Calculated properties

compound  symmetry  case  expt.  functional  remark  result
Cr2Se3  P-31c  -  Cr2Se3 (R-3): ordered moment = 2.6 μB (for Cr, 6.5 K, quoted from the magnetic structure study of Adachi et al.)  r²SCAN  -  electronic DOS in a window of about ±0.4 eV centered on the Fermi energy 0.161 states/eV per atom; spin polarisation of the electronic states near the Fermi level 89.20 %; highest spin magnetic moment among all atomic sites 3.245 μ_B
Zr4Ag3Pt5Sn4  P-43m  -  -  PBEsol+SOC  -  electronic DOS in a window of about ±0.4 eV centered on the Fermi energy 0.421 states/eV per atom
WOs3P6Sb2  Cm  -  -  r²SCAN  -  electronic DOS in a window of about ±0.4 eV centered on the Fermi energy 0.304 states/eV per atom
monoclinic Zr₄Co₃NiSi₄  Pm  +0.75% shear strain between [010] and [001]  -  r²SCAN  -  electronic DOS in a window of about ±0.4 eV centered on the Fermi energy 0.651 states/eV per atom; strain-induced change in total energy 0.328 meV atom⁻¹; τ 0.958 GPa
CuSbF6  R-3  -  -  vdW-DF2  -  electronic DOS in a window of about ±0.4 eV centered on the Fermi energy 0.329 states/eV per atom; spin polarisation of the electronic states near the Fermi level -24.95 %; highest spin magnetic moment among all atomic sites 0.134 μ_B
RhAgP2O8  C2/m  -  -  r²SCAN  doubtful  electronic DOS in a window of about ±0.4 eV centered on the Fermi energy 0.427 states/eV per atom
orthorhombic Pt₂Al  Pnma  -1.2% biaxial strain in the (010) plane  -  r²SCAN  -  electronic DOS in a window of about ±0.4 eV centered on the Fermi energy 0.349 states/eV per atom; strain-induced change in total energy 3.857 meV atom⁻¹; mean in-plane stress σ∥ (positive = tensile) -3.676 GPa
MnNi2  C2/m  +2.25% uniaxial strain along [010]  -  N12  -  electronic DOS in a window of about ±0.4 eV centered on the Fermi energy 1.193 states/eV per atom; highest spin magnetic moment among all atomic sites 2.967 μ_B
orthorhombic Y₂NiPdAs₂  Pmc2₁  +1.6% uniaxial strain along [010], other dimensions held  -  GGA-PBEsol  -  electronic DOS in a window of about ±0.4 eV centered on the Fermi energy 0.377 states/eV per atom; strain-induced change in total energy 2.658 meV atom⁻¹; uniaxial stress σ (positive in tension) 3.166 GPa
monoclinic Ru₄Pt₂NiAl₇  C2/m  -  -  GGA-PBEsol  -  electronic DOS in a window of about ±0.4 eV centered on the Fermi energy 0.225 states/eV per atom; polycrystalline shear modulus in the Voigt-Reuss-Hill approximation 120.8 GPa; VRH Young's modulus 304.7 GPa; Poisson's ratio νH in the Hill approximation 0.262; longitudinal acoustic velocity (polycrystalline average) 6.303 km s⁻¹; polycrystalline shear wave velocity 3.582 km s⁻¹
hexagonal Hf₆SnBi₂  P6̄2m  P-62m order with 42% unlike pairs  -  r2SCAN+SOC  -  electronic DOS in a window of about ±0.4 eV centered on the Fermi energy 0.593 states/eV per atom
rhombohedral Cd₄La₃LuPd₈  R3̄m  -  -  GGA-PBEsol  -  electronic DOS in a window of about ±0.4 eV centered on the Fermi energy 0.487 states/eV per atom
trigonal AlGa₅N₅As  P3m1  at 12 GPa  -  MS-PBEl  -  electronic DOS in a window of about ±0.4 eV centered on the Fermi energy 0.113 states/eV per atom
hexagonal Ti₃Te₄  P6₃/m  on the lattice of Sb3Te4  -  HSEsol  doubtful: a control may not isolate what it is meant to, or may not be quite as described  electronic DOS in a window of about ±0.4 eV centered on the Fermi energy 0.666 states/eV per atom
monoclinic La₈P₄Se₂S  C2/m  -2.4% uniaxial strain along [010]  -  HSE12+SOC  -  electronic DOS in a window of about ±0.4 eV centered on the Fermi energy 0.362 states/eV per atom
monoclinic MnFe₅CoGe  P2/m  -  -  r²SCAN  doubtful: the average over energy may be far from the value at the Fermi level itself, and can even change the other way  electronic DOS in a window of about ±0.4 eV centered on the Fermi energy 0.597 states/eV per atom
hexagonal TaWMo₂Se₈  P6̄m2  +1.5% biaxial strain in the (0001) plane  -  GFN1-xTB (tight binding)  doubtful: it relaxed to a cell whose proportions differ from the given one's by over 8%  electronic DOS in a window of about ±0.4 eV centered on the Fermi energy 0.354 states/eV per atom; strain-induced change in total energy 4.542 meV atom⁻¹; mean in-plane stress σ∥ (positive = tensile) 2.421 GPa
Ir3CuAl4  I4/mmm  I4/mmm order with 42% unlike pairs  -  OFR2  -  electronic DOS in a window of about ±0.4 eV centered on the Fermi energy 0.275 states/eV per atom
monoclinic Zr₂V₄Mo₂Si₃Ge  C2  -  -  r²SCAN  -  electronic DOS in a window of about ±0.4 eV centered on the Fermi energy 0.876 states/eV per atom
trigonal NbMo₂CrN₄  P3m1  P3m1 order with 4% unlike pairs  -  GGA-PBEsol  -  electronic DOS in a window of about ±0.4 eV centered on the Fermi energy 0.537 states/eV per atom; relative energy vs. the P3m1 ordering with 9% heteroatomic pairs -2.600 meV atom⁻¹
hexagonal Ti₃GaN₂  P6₃/mmc  at 2.5 GPa  -  r2SCAN+SOC  -  electronic DOS in a window of about ±0.4 eV centered on the Fermi energy 0.462 states/eV per atom
monoclinic NbWS₂Se₂  Pm  -  -  v2-sregTM  -  electronic DOS in a window of about ±0.4 eV centered on the Fermi energy 0.368 states/eV per atom
trigonal ordered Hf₀.₇₅Ti₀.₂₅Pd₃  P3̄m1  -  -  GGA-PBEsol  -  electronic DOS in a window of about ±0.4 eV centered on the Fermi energy 0.237 states/eV per atom
tetragonal Fe₆CoMn₂Ni₃  P4mm  on the lattice of Fe6CoPt2Ni3  -  r²SCAN  -  electronic DOS in a window of about ±0.4 eV centered on the Fermi energy 0.721 states/eV per atom; spin polarisation of the electronic states near the Fermi level -48.17 %; highest spin magnetic moment among all atomic sites 3.416 μ_B